Calculated properties

## NaSrHfNbO6 (F-43m)
WC results
volume: 13 Å³ per atom

## Ba3In2O6 (I4/mmm)
DFT (PBEsol) results
onset of strong absorption (10 per μm): 3.481 eV
reflectance at 589 nm: 14.97 %
refractive index at 589 nm: 2.235
extinction coefficient at 589 nm: 0.219
refractive index at 193 nm: 2.207
extinction coefficient at 193 nm: 1.232

## HgTl2PbBr4 (C2/m), -1.5% biaxial strain in the (100) plane, other dimensions held
DD-PBE0 results
calculated band gap: 2.5 eV

## Ti6Y2N (P-3m1)
DFT (PBEsol) results
remark: doubtful: the average over energy may be far from the value at the Fermi level itself, and can even change the other way
density of states within about 0.2 eV of the Fermi level: 1.159 states/eV per atom

## BaPtN (P42/mmc)
DFT (PBEsol) results
elastic constant C33: 126.8 GPa
elastic constant C44: 33.71 GPa
Poisson's ratio (Hill average): 0.310
longitudinal speed of sound in a polycrystal: 4.192 km/s
transverse speed of sound in a polycrystal: 2.200 km/s
elastic Debye temperature: 268.4 K

## Cs2PdS2 (Cmc21)
hybrid DFT (HSE06) results
calculated smallest direct gap: 2.542 eV

## Rb2FeF5 (P4/mmm), uniaxial strain ε = -1.5% along [001]
DFT (PBEsol) results
remark: doubtful: the result may have an error that comes from the set-up or the analysis
largest spin moment on one atom: 3.829 μB
measured: unstrained Rb2FeF5 (Pnma): ordered moment = 3.4 μB (for Fe, extrapolated to low temperature, non-collinear, neutron diffraction)

## PdAl2 (Fm-3m)
HISS+SOC results
density of states within about 0.2 eV of the Fermi level: 0.316 states/eV per atom
mean Fermi velocity: 12.88 10⁵ m/s

## Cr4CoNiB4 (Pmmm), -2% biaxial strain in the (100) plane
DFT (r2SCAN) results
calculated band gap: 0.0 eV

## Ba6Ni5O15 (R32), biaxial ε∥ = -1%, (10-10) plane
DFT (r2SCAN) results
lattice constant c: 12.61 Å
density: 6.293 g/cm³
mean distance to the nearest neighbour: 2.027 Å
shortest distance from Ni to its first shell of neighbours: 1.828 Å
longest distance from Ni to its first shell of neighbours: 2.142 Å
strain normal to the (10-10) plane: 0.818 %
measured: unstrained Ba6Ni5O15 (R32): a = 9.889, c = 12.867 Å (single crystal, single-crystal X-ray diffraction)

## Al13P2 (R-3m)
PET-MAD-S 1.6 (machine-learned potential) results
elastic constant C44: 16.25 GPa
Poisson's ratio (Hill average): 0.396
longitudinal speed of sound in a polycrystal: 6.120 km/s
transverse speed of sound in a polycrystal: 2.539 km/s
elastic Debye temperature: 294.8 K

## V2OF5 (C2), biaxial ε∥ = -1.2%, (001) plane
DFT (PBEsol) results
remark: doubtful: differences from other cells or methods may come from unequal k-meshes, smearings or other settings
largest spin moment on one atom: 1.091 μB

## RbMgCuTe2 (I-4m2)
DFT (r2SCAN) results
elastic constant C33: 37.85 GPa
elastic constant C44: 10.11 GPa
Poisson's ratio (Hill average): 0.280
longitudinal speed of sound in a polycrystal: 2.990 km/s
transverse speed of sound in a polycrystal: 1.653 km/s
elastic Debye temperature: 176.2 K

## ordered NiSi0.5Ge0.5 (Fm-3m)
MACE-MPA-0 (machine-learned potential) results
remark: without LO-TO splitting
highest zone-center phonon: 216 cm⁻¹

## C10H6I2N2O4 (P-1)
DFT-LDA results
hole mass (harmonic mean over directions): 3.781 m_e

## In3Ga3P5As (P3m1), uniaxial strain ε = +1% along [1-100]
DFT (r2SCAN) results
energy relative to the unstrained cell: 0.784 meV/atom
uniaxial stress, positive in tension: 1.103 GPa

## BaSrIn4O8 (Pm), under an applied pressure of 12 GPa
SevenNet-l3i5 (machine-learned potential) results
volume: 14 Å³ per atom

## Y5Ti3N8 (R-3m), constrained to the Y5Zr3N8 lattice
hybrid DFT (HSE06) results
calculated band gap: 0.0 eV

## PrCuAl3 (I4mm)
PBEsol+SOC results
calculated band gap: 0.0 eV

## W2MoVTe8 (P3m1)
rev-vdW-DF2 results
formation energy: -0.2 eV per atom

## C4Cl4S3 (P-1), under an applied pressure of 1 GPa
r2SCAN+D3(BJ) results
hole mass (harmonic mean over directions): 3.389 m_e

## SrCaP4 (C2), at 3 GPa
HSE12 results
remark: doubtful: the k-mesh, or the interpolation on it, may be too coarse
density of states within about 0.2 eV of the Fermi level: 0.144 states/eV per atom

## Mg2SnSiN4 (I-4), uniaxial strain ε = -1% along [001]
DFT (PBEsol) results
energy relative to the unstrained cell: 0.312 meV/atom
uniaxial stress, positive in tension: -0.773 GPa

## In5As3S3 (Pmm2), +3.6% biaxial strain in the (010) plane
DFT (r2SCAN) results
volume: 30 Å³ per atom

## Cs2ScBr5 (P4/mmm), constrained to the Cs2ScCl5 lattice
hybrid DFT (HSE06) results
calculated band gap: 4.0 eV

## Co2PtNi (Pmma)
DFT (PBEsol) results
longest distance from Ni to its first shell of neighbours: 2.685 Å

## VPSe (Immm), under biaxial strain of +2.25% in the (001) plane, other dimensions fixed
DFT (r2SCAN) results
mean distance to the nearest neighbour: 2.511 Å
shortest distance from V to its first shell of neighbours: 2.536 Å
longest distance from V to its first shell of neighbours: 2.823 Å

## Cu2HgSiS2TeSe (P1), biaxial ε∥ = -1.5%, (001) plane
DFT (PBEsol) results
energy relative to the unstrained cell: 2.282 meV/atom
mean in-plane stress, positive in tension: -1.098 GPa

## C3H6N8O6 (P-1), under an applied pressure of 2 GPa
DD-r2SCANH results
calculated band gap: 4.4 eV

## La2Au2CuPt3 (Cm)
DFT (r2SCAN) results
density of states within about 0.2 eV of the Fermi level: 0.300 states/eV per atom

## TiSnS4 (P-4m2)
mBEEF results
hole mass (harmonic mean over directions): 0.685 m_e

## Ba2LaRhO6 (C2/m)
vdW-DF-cx results
density of states within about 0.2 eV of the Fermi level: 0.419 states/eV per atom
spin polarisation near the Fermi level: -78.27 %
largest spin moment on one atom: 1.007 μB